Compound & Symmetry & Case & Theory & Remark & Result & observed \\
\hline
B2 RhAl & Pm-3m & - & optB88-vdW & - & density of electronic states g(E) within roughly 0.2 eV on either side of the Fermi level 0.310 states/eV per atom; average v_F 5.088 10⁵ m/s & - \\
cubic lithium metal & Im-3m & -0.75% biaxial strain parallel to (111) & LDA & - & in-plane ρλ product 9.326 10⁻¹⁶ Ω m²; ρλ along the c-axis 9.386 10⁻¹⁶ Ω m²; E_strain 0.214 meV atom⁻¹; half-trace of the in-plane stress tensor (compression negative) -0.279 GPa & - \\
AlRu & P63/mmc & - & vdW-DF-cx & - & calculated band-gap energy 0.00 eV & AlRu (Pm-3m): band gap 0 eV (metallic, no gap) \\
chalcopyrite zinc germanium arsenide & I-42d & - & HSE06@PBE & - & calculated smallest direct gap 0.918 eV & band gap 1.15 eV \\
rock-salt HfN & Fm-3m & +0.8% uniaxial strain along [110] & PET-OMat-S (machine-learned potential) & without LO-TO splitting & highest-frequency Γ mode without LO–TO splitting 476 cm-1 & - \\
cubic dicalcium silicide & - & - & GGA-PBEsol & - & volume per atom 29.8 Å³/atom & - \\
B1 sodium bromide & - & +3% biaxial strain parallel to (111) & r²SCAN & - & volume per atom 27.0 Å³/atom & unstrained NaBr (Fm-3m): volume 26.64 Å³/atom (diffraction) \\
L12 LaSn3 & Pm-3m & - & GGA-PBE & doubtful & density of electronic states g(E) within roughly 0.2 eV on either side of the Fermi level 0.610 states/eV per atom; average v_F 6.018 10⁵ m/s & - \\